- Al₃Mn₃O₈ [C2/m, no. 12]: HSE06 hybrid DFT largest atomic moment 3.99 μB, magnetisation 0.00 T, lead of parallel spins over the best other order -33 meV per magnetic atom
- Cs₂H₆KLu [Fm-3m, no. 225]: an estimate of Ce³⁺'s light (r2SCAN+U ΔSCF and a learned potential's force constants, scaled to measurement) estimated energy of Ce³⁺'s 5d-4f emission 1.92 eV
- Ga₅O₁₂Y₃ garnet: HSE06 hybrid DFT calculated band gap 5.35 eV [measured: optical gap = 5.5 eV (295 K, absorption onset)]
- Ti3GeSiN6 [P21/m], no spin: r2SCAN meta-GGA volume 10.4 Å³ per atom
- Ga₂₄In₇P₃₂Re [P-43m, no. 215]: r2SCANh net moment 0.00 μB per atom
- CuMg₃S₅Y [Pnnm, no. 58], ion: Mn2+: a hybrid's calculation of manganese's light (HSE06 ΔSCF on r2SCAN+U's structure, scaled to measurement) energy of Mn²⁺'s emission 1.75 eV
- BCr₃Si₅ [Pmmm, no. 47]: r2SCAN meta-GGA volume 10.9 Å³ per atom
- Ca₁₆Sb₂Si₃Te₇ [P1, no. 1]: r2SCAN meta-GGA energy of formation -1.31 eV per atom